compound; symmetry; system; theory; remark; result; observed
B1 NaI; -; -; rVV10; -; "sound velocity, longitudinal 2.91 km s⁻¹; shear wave velocity 1.62 km s⁻¹; TD 165 K"; longitudinal speed of sound = 2.731 km/s (NaCl structure, polycrystal, derived from elastic constants and density, VRH average), transverse speed of sound = 1.518 km/s (NaCl structure, polycrystal, derived from elastic constants and density, VRH average), Debye temperature = 164 K (calorimetric, near 0 K, from T^3 law)
pyrite-type NiSe₂; Pa-3; -; revPBE; -; volume 17.9 Å³/atom; volume = 17.67 Å³/atom (diffraction)
ScRh3; Pm-3m; -; r2SCAN+rVV10; -; atomization energy per atom 6.06 eV atom⁻¹; -
cubic Laves phase HfZn₂; -; -; HSE06+D3; -; magnetic moment per atom 0.37 μB/atom; -
B11 TiAu; -; -; MACE-MPA-0 (a learned potential that was trained on PBE), at its own relaxed structure and not DFT's; -; volume 16.8 Å³/atom; TiAu (Pm-3m): volume = 17.23 Å³/atom (diffraction)
h-HoMnO₃; -; -; vdW-DF3-opt2; -; ΔEf -2.89 eV atom⁻¹; -
orthorhombic Dy₄GaSbS₉; Aea2; -; vdW-DF3-opt2; -; volume 21.4 Å³/atom; volume = 21.73 Å³/atom (293 K, diffraction)
monoclinic Sm₂Mn₃Sb₄S₁₂; C2/m; with r2SCAN cell and atomic positions; B3LYP; 4f levels left out; calculated smallest direct band-gap energy Eg,dir 2.42 eV; optical gap = 1.5 eV